First-principles data

monoclinic As2SiMoO8 in Pm, no. 6 by rev-vdW-DF2 → volume 14.6 Å³/atom
rhombohedral Mg2Cd2HgS5 (magnesium cadmium mercury sulfide) in R3m, no. 160 by PET-MAD-S 1.6+D3(BJ) (machine-learned potential) → volume 24.1 Å³/atom
tetragonal NaSrV2F11 (sodium strontium vanadium fluoride) in I4/m, no. 87 by PBE+U → volume 11.8 Å³/atom
β-HgS in F-43m by LDA → volume 24.8 Å³/atom; vs experiment: volume = 25.05 Å³/atom (diffraction)
rhombohedral Ga2Al3P3As2 in R3m, no. 160, +2.25% axial strain in the [0001] direction by MACE-MPA-0 (machine-learned potential) → volume 22.1 Å³/atom
ZrSi3C2Ge2 in P3m1 by rVV10 → volume 15.7 Å³/atom
Nb3VO8 in Cmmm, -1% uniaxial strain along [010] by r²SCAN (remark: not the ground state) → volume 11.4 Å³/atom
rhombohedral Sc5Ga2N7 (scandium gallium nitride) in R-3m, no. 166, biaxially strained by +1% in the (0001) plane by PET-OMat-S+D3(BJ) (machine-learned potential) → volume 10.9 Å³/atom
cubic In2Os2O7 (indium osmium oxide) in Fd-3m, no. 227 by PBEsol (remark: doubtful) → volume 11.7 Å³/atom
tetragonal Cr3GaP (chromium gallium phosphide) in P-42_1m, no. 113 by PET-OMat-S (machine-learned potential) → volume 14.2 Å³/atom
Al in I4/mmm by PET-OMAD-S (machine-learned potential) → volume 16.7 Å³/atom; vs experiment: Al (Fm-3m): volume = 16.60 Å³/atom (diffraction)
AlBSb2 in C2/m by rev-vdW-DF2 → volume 22.6 Å³/atom
orthorhombic GaAl5As6 (gallium aluminum arsenide) in Pmm2, no. 25 by r²SCAN → volume 22.9 Å³/atom
tetragonal LuYAl2O6 (lutetium yttrium aluminum oxide) in P4/mmm, no. 123, at p = 4.5 GPa by LAK → volume 9.8 Å³/atom
orthorhombic CaPbNb2O6 (calcium lead niobium oxide) in Amm2, no. 38, -3% axial strain in the [100] direction by SevenNet-l3i5 (machine-learned potential) → volume 13.5 Å³/atom
hexagonal Fe2GaSi (iron gallium silicide) in P-6m2, no. 187 by PBEsol → volume 13.3 Å³/atom
monoclinic Al2GeSiO7 in Cm, no. 8 by SevenNet-l3i5 (machine-learned potential) → volume 10.7 Å³/atom
cubic intermetallic LiMgPtSn in F-43m, no. 216 by PBE → volume 17.3 Å³/atom; vs experiment: volume = 16.36 Å³/atom (diffraction)
Pd4S5F3 in Imm2, at 12 GPa by PBEsol → volume 14.9 Å³/atom
rhombohedral MgGeSi in R3m, no. 160 by PBEsol → volume 19.9 Å³/atom
hexagonal SnO2 (tin oxide) in P6_3mc, no. 186, biaxially strained by +1.5% in the (0001) plane by PBE+D3(BJ) → volume 13.4 Å³/atom; vs experiment: unstrained SnO2 (P42/mnm): volume = 11.92 Å³/atom (diffraction)
trigonal Ga2AlP3 (gallium aluminum phosphide) in P3m1, no. 156 by PBEsol → volume 20.2 Å³/atom
cubic intermetallic Mo6CoCu in Pm-3, no. 200 by PBEsol → volume 14.2 Å³/atom
Co3Al2GeO8 in Imm2, -1.5% uniaxial strain along [100] by PET-OMat-S (machine-learned potential) → volume 10.2 Å³/atom
monoclinic HfZr2GeO8 in Cm, no. 8 by PBEsol → volume 13.2 Å³/atom
hexagonal TaMoN2 (tantalum molybdenum nitride) in P-6m2, no. 187 by vdW-DF-cx → volume 10.4 Å³/atom
CdHgSe2 in P-4m2 by PBEsol+D3(BJ) → volume 27.7 Å³/atom
trigonal InGa3Te4 (indium gallium telluride) in P3m1, no. 156, biaxially strained by -2% in the (0001) plane by PBE+D3(BJ) → volume 30.2 Å³/atom
hexagonal WSTe in P-6m2, no. 187 by PBE+D3(BJ) → volume 20.5 Å³/atom
La2Sc2Si3 in P-6m2 by PET-OMAD-S (machine-learned potential) → volume 28.0 Å³/atom
monoclinic Cd3S3O10 in P2_1, no. 4 by PBEsol → volume 13.4 Å³/atom
Ti4ZnGaC2 in P-6m2 by PET-OMat-S (machine-learned potential) → volume 13.9 Å³/atom